First-principles data

| compound | symmetry | system | method | remark | result | measured |
|---|---|---|---|---|---|---|
| TiTa₂Re₂ (105) | I4/mmm | - | DFT (PBEsol) | - | vacuum work function 4.8 eV | - |
| Hg₂Ga₄GeSiP₈ (101̄) | P2 | - | DFT (r2SCAN) | - | surface energy 0.7 J m-2 | - |
| Li₃Rh₄As | R3̄m | - | DFT (r2SCAN) | - | magnetization M 0.0 Bohr magnetons per atom | - |
| Mo4N3H | P63/mmc | - | DFT (PBEsol) | - | average volume per atom 10 Å^3/atom | - |
| Ti₃Mo₄C₇ (101̄4) | R3̄m | - | DFT (r2SCAN) | - | surface energy 3.1 J m-2 | - |
| ordered Ga₀.₂₅Al₀.₇₅N | Cm | - | Boltzmann equation in r2SCAN | - | r2SCAN BTE coherent share of κ_lat at 300 K 0.07 %; r2SCAN Boltzmann-transport lattice thermal conductivity anisotropy (highest/lowest direction) at 300 K 1.41; lowest directional κ_L at 300 K (r2SCAN, phonon BTE) 122.75 W m⁻¹ K⁻¹; average relative linewidth ⟨Γ/ω⟩ at 300 K from the r2SCAN phonon Boltzmann equation 0.26 %; r²SCAN-calculated mean κ_ph at 300 K 145.5 W m⁻¹ K⁻¹ | - |
| Na₂SbBr₅ | P1̄ | - | r2SCAN+rVV10 | - | E_f -1.2 eV per atom | - |
| ordered In₀.₅Ga₀.₅O | Ima2 | - | HSEsol | - | magnetization M 0.0 Bohr magnetons per atom | - |
| Ra₃Bi₄O₁₂ | P4/mmm | - | DFT (PBEsol) | - | magnetization M 0.0 Bohr magnetons per atom | - |
| Sr2ZnAs2 | Ibam | - | r2SCAN+rVV10 | - | E_f -1.2 eV per atom | - |
| chalcopyrite CuInTe₂ | - | - | r2SCAN+rVV10 | - | bulk elastic modulus 52 GPa | bulk modulus 45.4 GPa |
| TiNb₆Al (112̄0) | R3̄m | - | DFT (PBEsol) | - | surface energy 2.2 J m-2 | - |
| HfZnAl₂ | P4/mmm | - | DFT (PBEsol) | - | shear modulus of elasticity 84 GPa; modulus of elasticity 202 GPa | - |
| TaV₃O₁₀ | P1 | - | r2SCAN+U | - | average volume per atom 11 Å^3/atom | - |
| NaHf₂BO₂ (0001) | P3̄m1 | - | DFT (r2SCAN) | - | vacuum work function 2.5 eV | - |
| NaSi₃As₃ | Pbam | - | r2SCAN+rVV10 | - | calculated energy gap 1.6 eV | - |
| Ba5Zr2Ti2NbN10 | P4 | wavelength: 1550, thickness: 10 | r2SCAN+rVV10, from the optical spectrum | - | ħω_p (Drude) 1.99 eV | - |
| La₅Ge₃N | P4/ncc | - | DFT (PBEsol) | - | density 6.60 g/cm3; energy relative to competing phases 4 meV per atom; Fermi-level density of states 0.42 per eV per atom | - |
| RuP₄ (112) | C2/c | - | DFT (r2SCAN) | may be polar | surface energy 1.3 J m-2 | - |
| Be₃MoN₄ (100) | P4̄3m | - | DFT (r2SCAN) | - | surface energy 2.4 J m-2 | - |
| Sc3BN | Cmcm | - | DFT (r2SCAN) | - | density 3.61 g/cm3; energy relative to competing phases 129 meV per atom; cohesive energy 5.63 eV per atom; Fermi-level density of states 0.60 per eV per atom | - |
| BaY₂S₄ | Pnma | - | HSEsol | - | ε(0) 14 | - |
| rhombohedral Ca3SiO5 | R3m | - | PBE0 | - | calculated energy gap 5.6 eV | - |
| CaTaSi4C2N5 | Cmc21 | - | DFT (r2SCAN) | - | shear modulus of elasticity 139 GPa; modulus of elasticity 343 GPa | - |